First-principles data

| crystal | space group | case | functional | remark | result | observed |
|---|---|---|---|---|---|---|
| MnAl₂O₄ spinel | Fd3̄m | at the lattice parameters of MnFe₂O₄ | DFT (PBE) | - | net magnetization 0.7 μ_B/atom | - |
| cubic Ni-Pt compound NiPt | Pm3̄m | at the lattice parameters of NiAl | EAM (force field) | - | elastic tensor component C11 90.67 GPa; elastic tensor component C12 130.8 GPa; elastic tensor component C44 57.52 GPa | - |
| Sn2PbSi5 | Cmm2 | - | rSCAN | - | density of electronic states g(E) within roughly 0.2 eV on either side of the Fermi level 0.042 states/eV per atom | - |
| CdAs2O6 | P-31m | +0.75% biaxial strain in the (0001) plane | DFT (PBEsol) | without LO-TO splitting | highest phonon wavenumber at q = 0 (without LO–TO splitting) 717 1/cm | - |
| SiS2-type BeCl₂ | - | - | PBE+D3(BJ) | - | lattice constant a 5.185 angstrom; unit-cell parameter b 9.799 angstrom; length of lattice vector c 5.208 angstrom; D_calc 2.006 g/cc; nearest-neighbor distance averaged over all atoms 2.032 angstrom | a = 5.285, b = 9.807, c = 5.227 Å (diffraction, on the paper's own axes), density = 1.9 g/cm³ (orthorhombic) |
| hexagonal ordered W₀.₅Mo₀.₅SeTe | P6̄m2 | biaxially strained by -0.75% in the (0001) plane | rSCAN | - | calculated band gap 0.5 eV | - |
| MgGeSe₃ | - | free-standing 2D crystal | DFT (PBEsol) | - | nearest-neighbor distance averaged over all atoms 2.586 angstrom; thickness d from the bottommost to the topmost atom 6.471 angstrom; lattice constant a 3.664 angstrom; ⟨d_NN⟩ (Mg site, 6-fold coordination) 2.727 angstrom | - |
| TiWCo6 | P-6m2 | - | PET-OMat-S (machine-learned potential) | - | elastic tensor component C44 99.20 GPa | - |
| cubic SrZrO₃ | Pm3̄m | - | DFT (PBE) | without LO-TO splitting | highest phonon wavenumber at q = 0 (without LO–TO splitting) 539 1/cm | - |
| trigonal ordered Ti₁.₅Hf₁.₅C₂Si | P3m1 | - | DFT (PBEsol) | - | D_calc 8.321 g/cc; nearest-neighbor distance averaged over all atoms 2.269 angstrom; lattice constant a 3.162 angstrom; length of lattice vector c 18.05 angstrom; avg. 1NN shell distance (Hf site) 2.245 angstrom | - |
| C15 LaNi₂ | - | biaxially strained by +1.5% in the (111) plane | MACE-MPA-0 (machine-learned potential) | - | total energy per atom referenced to zero strain 3.165 meV/atom; half-trace of the in-plane stress tensor (compression negative) 1.981 GPa | - |
| Ta2WMoP4 | Pmm2 | +1% uniaxial strain along [100] | DFT (r2SCAN) | - | lattice constant a 3.306 angstrom; unit-cell parameter b 6.485 angstrom; length of lattice vector c 5.659 angstrom; D_calc 10.48 g/cc; nearest-neighbor distance averaged over all atoms 2.478 angstrom; shortest Mo–neighbor distance in the first coordination shell 2.463 angstrom | - |
| HfSSe | - | free-standing 2D crystal | DFT (LDA) | doubtful | IP 5.8 eV | - |
| YGa2AlN4 | Pm | +1.6% biaxial strain in the (001) plane | DFT (LDA) | - | calculated E_g (direct) 1.829 eV | - |
| elpasolite Cs₂LiYCl₆ | Fm3̄m | - | DFT (r2SCAN) | - | average volume per atom 29 Å³/atom | volume = 28.82 Å³/atom (diffraction) |
| trigonal ordered Ga₀.₅Al₀.₅As₀.₅Sb₀.₅ | P3m1 | - | mBJ | - | hole effective mass m_h* harmonically averaged over directions 0.204 m₀ | - |